Computed values

Calculations on the (001) surface of Mg2ZnO3 (I4/mmm) (6.3 Å film) with DFT-r2SCAN yield a theoretical band gap Eg of 2.73 eV.

With DFT-PBEsol, we obtain for P on the Si site (site 7 of 13) in Ge3Si13 (#8) (P doping level: 3.85%) a cell parameter a of 25.20 Å, a lattice parameter b of 3.880 Å, a lattice parameter c of 6.716 Å, an average distance from the dopant site to its 4 nearest neighbors of 2.351 Å and a ΔV_atom/V_atom of -0.779 %.

With DFT-PBE, we obtain for a neutral vacant Ta site (site 1 of 2) in ZrTa4C5 (#12) (30-atom cell, chemical potentials of the pure elements) a ΔEf of 4.27 eV.

Calculations on Pb2SSe (#129) with DFT-PBEsol yield an average volume per atom of 27.0 Å3/atom.

With rev-vdW-DF2, we obtain for the (110) B11 ZrAg surface (slab thickness = 4.9 Å) a vacuum work function of 4.24 eV.

With DFT (LDA), we obtain for a neutral native W interstitial in W2Mo2S5Se3 (#156) (48 atoms per supercell) (remark: doubtful: a label or description may not fit the structure that was computed) a theoretical energy of the lowest unoccupied state relative to the highest occupied state of 0.000 eV.

With PW91, we obtain for Si3GeO8 (#12) (remark: doubtful: it includes the strain energy of another functional's geometry) a formation energy from the elements of -2.42 eV/atom.

Calculations on the (110) surface of chalcopyrite MgSiAs2 (I-42d) (8.4 Å film) with HSE06@PBE yield a theoretical band gap Eg of 1.53 eV. Measurements on bulk MgSiAs2 (I-42d) find an optical gap of 1.83 eV (at an unstated temperature).

With DFT-PBE, we obtain for a sheet of SnPtS4 (P2/m) (2 layers) a valence band maximum below the vacuum level of 6.11 eV.

With DFT-PBE, we obtain for AlInGa2O6 (#8) a hole eff. mass (directional harmonic avg.) of 5.827 m_e.

Calculations on the (010) surface of In2GaSb3 (Imm2) (13.5 Å film) with r2SCAN+rVV10 (remark: doubtful: it includes the strain energy of another functional's geometry) yield a surface energy γ of 0.58 J/m^2.

Calculations on ScInN2 (#12) with DFT-PBEsol yield an average volume per atom of 11.9 Å3/atom.